Benchmark for beta-AuSe

Band gap
- calculated, HSE06 hybrid DFT: 0.14 eV
- calculated, DFT (PBEsol): 0.00 eV
- calculated, r2SCAN-L: 0.00 eV
- calculated, optB88-vdW: 0.00 eV
- calculated, r2SCAN+D3(BJ): 0.00 eV
- calculated, optB86b-vdW: 0.00 eV
- calculated, DFT (PBE): 0.00 eV
- calculated, rev-vdW-DF2: 0.00 eV
- calculated, r2SCAN+rVV10: 0.00 eV
- calculated, rVV10: 0.00 eV
- calculated, DFT-LDA: 0.00 eV
- calculated, r2SCAN meta-GGA: 0.00 eV
- measured: 0.6 eV (α, bulk)
- measured: 0.7 eV (β, bulk)

Formation energy
- calculated, rev-vdW-DF2: -0.059 eV/atom
- calculated, r2SCAN meta-GGA: -0.093 eV/atom
- calculated, optB86b-vdW: -0.049 eV/atom
- calculated, r2SCAN+rVV10: -0.088 eV/atom
- measured: -1.9 kcal/mol, or -0.0412 eV/atom (formation enthalpy, α, 298 K)
- measured: -3.9 kJ/mol, or -0.02 eV/atom (formation enthalpy, β, 298 K)
- measured: -8.361 kJ/mol, or -0.04333 eV/atom (formation enthalpy, powder, 298.15 K, EMF of solid-state galvanic cells)
- measured: -9.008 kJ/mol, or -0.04668 eV/atom (formation enthalpy)

Volume
- calculated, optB88-vdW: 23.73 Å³/atom
- calculated, optB86b-vdW: 23.16 Å³/atom
- calculated, r2SCAN+D3(BJ)-ATM+SOC: 23.94 Å³/atom
- calculated, r2SCAN+rVV10: 23.43 Å³/atom
- calculated, r2SCAN+D3(BJ): 23.54 Å³/atom
- calculated, DFT (PBEsol): 22.16 Å³/atom
- calculated, r2SCAN meta-GGA: 23.76 Å³/atom
- calculated, HSE06+D3(BJ): 22.22 Å³/atom
- calculated, rVV10: 24.33 Å³/atom
- calculated, rev-vdW-DF2: 23.31 Å³/atom
- calculated, PET-OMAD-S (machine-learned potential): 22.29 Å³/atom
- measured: 23.02 Å³/atom (diffraction)